DFT results

## V3Al (space group Pm-3n), Ag substituting for Al, 1 in 8
r²SCAN results
length of lattice vector a: 4.790 Å
average distance from the dopant site to its 12 nearest neighbors: 2.724 Å
volume change per atom: 0.226 %

## Ta4NbWP6 (space group Imm2), neutral P vacancy (next to 2 Nb, 3 Ta and 1 W), 36-atom cell
r2SCAN+D3(BJ) results
density of states N(E) averaged over approximately E$_{F}$ ± 0.4 eV: 0.312 states/eV per atom

## Hg$_{2}$SeTe (space group I$\bar{4}$2d, no. 122), (110) face, t$_{film}$ = 4.5 Å
LDA results
theoretical minimum vertical band gap: 1.101 eV

## CuYSi$_{3}$ (space group P2/m, no. 10), (100) face, t$_{film}$ = 7.9 Å
PBEsol results
density of states N(E) averaged over approximately E$_{F}$ ± 0.2 eV: 0.324 states/eV per atom

## Ga$_{4}$CuRh$_{3}$ (space group I4/mmm, no. 139)
r²SCAN results
density of states N(E) averaged over approximately E$_{F}$ ± 0.2 eV: 0.282 states/eV per atom
arithmetic mean of the Voigt and Reuss shear moduli: 61.36 GPa
modulus of elasticity (Hill average): 164.8 GPa
elastic constant C$_{11}$: 255.0 GPa
elastic constant C$_{12}$: 125.6 GPa
elastic constant C$_{13}$: 153.9 GPa

## AgK$_{5}$O$_{2}$Cl$_{2}$ (space group Cmmm, no. 65), neutral K monovacancy (13-fold site), 30 atoms per supercell
r2SCAN+D4 results
theoretical widest band gap in the vicinity of the Fermi level: 2.369 eV
theoretical occupied-unoccupied gap: 0.021 eV

## Cu$_{4}$Ni$_{4}$Pd (space group I4/mmm, no. 139), (001) face, t$_{film}$ = 5.3 Å
HSEsol results
theoretical E$_{gap}$: 0.00 eV

## GeZrSSe$_{3}$ (space group P1, no. 1)
r2SCAN+rVV10 results
length of lattice vector a: 3.573 Å
lattice constant b: 6.591 Å
unit-cell edge length c: 7.426 Å
ρ$_{calc}$: 4.806 g/cc
average distance from each atom to its closest neighbor: 2.485 Å
average distance from Zr to its 6 nearest neighbors: 2.672 Å

## Sc$_{2}$MgGeO$_{6}$ (space group R3, no. 146), Sc-site Y (site 1 of 2), 1 of 14 replaced
vdW-DF3-opt1 results
remark: doubtful: it includes the strain energy of another functional's geometry
ΔE$_{sub}$: 0.26 eV

## Ba3SrCu2As2O2 (space group Pm)
MACE-MPA-0 (machine-learned potential) results
incompressibility: 50 GPa

## Sn$_{5}$In$_{7}$ (space group Pmm2, no. 25), Sn-site Al (next to 6 In and 6 Sn), x_Al = 6.67%
r2SCAN+SOC results
density of states N(E) averaged over approximately E$_{F}$ ± 0.4 eV: 0.453 states/eV per atom

## Rh$_{4}$YGe$_{2}$ (space group P4$_{2}$/mnm, no. 136)
HISS results
theoretical E$_{gap}$: 0.00 eV

## Sn$_{3}$PdBa$_{3}$ (space group P$\bar{1}$, no. 2), neutral H at an interstitial site, supercell size: 28 atoms, reference: pure elements
optB88-vdW results
remark: doubtful: it includes the strain energy of another functional's geometry
energy of formation: -0.36 eV

## Y2Cu2Ga (space group C2/c), (010) surface, 8.1 Å film
HSE06 results
theoretical E$_{gap}$: 0.00 eV

## RuTlTeO6 (space group P312)
PBEsol results
length of lattice vector a: 5.256 Å
unit-cell edge length c: 5.090 Å

## TiZrBa$_{2}$N$_{4}$ (space group P4mm, no. 99), N-site C (next to 1 Zr), 1 of 16 replaced
PBE0 results
theoretical occupied-unoccupied gap: 0.000 eV
maximum local spin moment: 0.350 Bohr magnetons

## antimony selenobromide (SbSeBr) (space group P3m1, no. 156)
optB86b-vdW results
theoretical E$_{gap}$: 0.83 eV
experiment: SbSeBr (SbSI type, Pnma): band gap 1.84 eV

## ScIr2Co (space group C2/m)
BEEF-vdW results
density of states N(E) averaged over approximately E$_{F}$ ± 0.4 eV: 1.223 states/eV per atom
near-E$_{F}$ spin polarization: -22.89 %
maximum local spin moment: 0.735 Bohr magnetons

## spinel cadmium indate (space group Fd$\bar{3}$m, no. 227), In-site Co, x_Co = 25%
HSE06 results
length of lattice vector a: 8.980 Å
average distance from the dopant site to its 6 nearest neighbors: 1.977 Å
volume change per atom: -6.745 %

## NiCuGa4 (space group Fmmm), Li substituting for Ni, 1 in 4
r²SCAN results
remark: doubtful: the k-mesh, or the interpolation on it, may be too coarse
length of lattice vector a: 8.366 Å
lattice constant b: 8.388 Å
unit-cell edge length c: 10.12 Å

## GaRbSbH (space group P3m1, no. 156), (11$\bar{2}$0) face, t$_{film}$ = 6.5 Å
LDA results
ionisation energy: 3.67 eV

## molybdenum mononitride (MoN) (space group P31c, no. 159)
LDA results
density of states N(E) averaged over approximately E$_{F}$ ± 0.4 eV: 0.387 states/eV per atom

## GeC$_{3}$ (space group P$\bar{4}$m2, no. 115)
GFN1-xTB (tight binding) results
volume: 8.6 Å³ per atom

## wurtzite gallium(III) phosphide (space group P6$_{3}$mc, no. 186)
DD-RSH-CAM results
theoretical widest band gap in the vicinity of the Fermi level: 2.293 eV
theoretical occupied-unoccupied gap: 2.293 eV
experiment: GaP (wurtzite, P63mc): band gap 2.13 eV (nanostructure, 4 K)